{"compound": "Y2ON", "space_group": "P4/mmm, No. 123", "method": "DFT-r2SCAN", "D_calc [g/cm³]": 6.09, "cohesion energy [eV/atom]": 6.53, "electronic DOS g(EF) [per eV per atom]": 0.23}
{"compound": "zinc-blende ZnO", "experiment": "ZnO (P63mc): formation enthalpy = -83.17 kcal/mol (powder, 298 K, inactive, BET 0.5 m2/g)", "method": "r2SCAN+rVV10", "enthalpy of formation [eV/atom]": -1.66}
{"compound": "ThRuIn", "space_group": "Pnma, No. 62", "method": "DFT-r2SCAN", "D_calc [g/cm³]": 11.00, "signed distance to the hull of all other phases (positive above) [meV atom⁻¹]": 32, "cohesion energy [eV/atom]": 5.43, "electronic DOS g(EF) [per eV per atom]": 0.50}
{"compound": "rock-salt SrO", "space_group": "Fm-3m", "system": "(100) surface", "method": "r2SCAN+rVV10", "IP [eV]": 3.78}
{"compound": "GaSb:Zn (N_Zn = 10^19 cm⁻³, T_growth = 450 °C, anion share = 0.5)", "method": "VASP (PBEsol)", "common logarithm of the number of holes per cubic centimeter": 19.18, "base-10 logarithm of the compensating charge per cubic centimeter": 12.39, "supersaturation in energy terms [eV]": -0.599}
{"compound": "Sr3Sc2O6", "space_group": "I4/mmm, No. 139", "method": "DFT-r2SCAN", "atomic volume [Å^3/atom]": 15.0}
{"compound": "Pt2ZrSn", "space_group": "Fm-3m, No. 225", "method": "DFT-r2SCAN", "D_calc [g/cm³]": 13.63, "cohesion energy [eV/atom]": 5.89, "electronic DOS g(EF) [per eV per atom]": 0.481}
{"compound": "BiRhO3", "space_group": "R-3, No. 148", "method": "DFT-r2SCAN", "net magnetization [μB/atom]": 0.00}
{"compound": "rhombohedral Ba2BiTaO6", "experiment": "Ba2BiTaO6 (R-3): band gap = 3.2 eV (film, 40 nm, optical absorption)", "method": "DFT-HSE06", "calculated minimum direct band gap [eV]": 3.65}
{"compound": "YNiIn", "space_group": "P-62m, No. 189", "method": "BEEF-vdW", "net magnetization [μB/atom]": 0.00}
{"compound": "InAsO4", "space_group": "Pnma, No. 62", "method": "DFT-r2SCAN", "D_calc [g/cm³]": 5.25, "cohesion energy [eV/atom]": 4.36}
{"compound": "IrPtSi", "space_group": "Pnma, No. 62", "system": "(010) surface", "method": "DFT-r2SCAN", "work function [eV]": 5.15}
{"compound": "CaSnN2", "space_group": "R-3m, No. 166", "method": "DFT-r2SCAN", "net magnetization [μB/atom]": 0.00}
{"compound": "ThV2Al20", "space_group": "Fd-3m", "method": "DFT-r2SCAN", "net magnetization [μB/atom]": 0.00}
{"compound": "Ag2BaO4", "space_group": "I41/amd", "method": "DFT-r2SCAN", "D_calc [g/cm³]": 5.74, "cohesion energy [eV/atom]": 3.73}
{"compound": "Ruddlesden-Popper Ba2PbO4", "space_group": "I4/mmm", "system": "(110) surface", "method": "r2SCAN+rVV10", "specific surface energy [J/m^2]": 0.93}
{"compound": "zircon ScVO4", "experiment": "optical gap = 3.49 eV (77 K, lowest band of the luminescence excitation spectrum)", "method": "DFT-r2SCAN", "calculated Eg [eV]": 3.02}
{"compound": "Cu2B3N3I2", "space_group": "P321, No. 150", "system": "(0001) surface, another cut of the same face", "method": "r2SCAN+rVV10", "specific surface energy [J/m^2]": 0.34}
{"compound": "Al-doped 4H-SiC (10^20.2 cm⁻³) grown at 2200 °C with an anion share of 1", "method": "VASP (PBEsol)", "common logarithm of the number of holes per cubic centimeter": 19.77, "acceptor level EA [eV]": 0.160, "base-10 logarithm of the compensating charge per cubic centimeter": 16.23, "supersaturation in energy terms [eV]": -0.512}
{"compound": "TiGeSi2O8", "space_group": "P-4m2", "method": "r2SCAN+rVV10", "signed distance to the hull of all other phases (positive above) [meV atom⁻¹]": 272}
{"compound": "PtAl2 (C1) with Al richness of 0.75", "method": "VASP (PBEsol)", "dominant-facet area fraction [%]": 69.7, "average WF [eV]": 4.28, "avg. surface stress [N/m]": -0.465}
{"compound": "Ti9Mo2Re6Cd2", "space_group": "I4/mmm", "method": "r2SCAN+rVV10", "calculated Eg [eV]": 0.00}
{"compound": "Al4As2Se3", "space_group": "Imm2, No. 44", "method": "r2SCAN+rVV10", "enthalpy of formation [eV/atom]": -0.81}
{"compound": "KPdPb", "space_group": "Pnma, No. 62", "system": "(101) surface", "method": "DFT-r2SCAN", "work function [eV]": 2.27}
{"compound": "SiMe(NMe2)3, 250 °C", "method": "B3LYP-D3(BJ)", "transition-state energy on oxide [eV]": 0.36, "surface reaction energy on oxide [eV]": -0.87}
{"compound": "10 µm of 2H-AlN, doped to 6e16 cm⁻³", "method": "PBE electron-phonon scattering with PBE bands corrected to HSE06, in an energy-diffusion equation", "electron vd at breakdown [10⁷ cm/s]": 0.699}
{"compound": "AlGaIn2As3P with a thickness of 1.05 µm and a doping concentration of 1 × 10¹⁵ cm⁻³", "method": "DFT-PBEsol", "energy relative to the constituent binaries [meV atom⁻¹]": 41.3}
{"compound": "6R-PbI2", "method": "an optimally tuned hybrid (PBE-based)", "tuned short-range Hartree–Fock exchange fraction [%]": 35.7, "spread Ω of the Wannier function used in the optimal tuning [Å²]": 3.48}
{"compound": "Pt2In3", "space_group": "P-3m1, No. 164", "system": "compare: mixture", "method": "RPBE against the same mixture", "RPBE energy relative to the mixture of competing phases [meV atom⁻¹]": 24}
{"compound": "CaAcTeI3", "space_group": "P21/m", "system": "(101) surface", "method": "r2SCAN+rVV10", "specific surface energy [J/m^2]": 0.24}
{"compound": "Zr3Si5 on Si, 1/3 Ga in plane 2, doped to 3 × 10²⁰ cm⁻³", "method": "Our DFT code (r2SCAN)", "n-type SBH [eV]": 0.220, "Fermi-level penetration into the slab's own bands [eV]": 0.00, "log10 of the p-type contact resistance-area product [Ω cm²]": -8.46}
{"compound": "Tl2PdSe2", "space_group": "Pbam, No. 55", "method": "HSE06+D3", "net magnetization [μB/atom]": 0.00}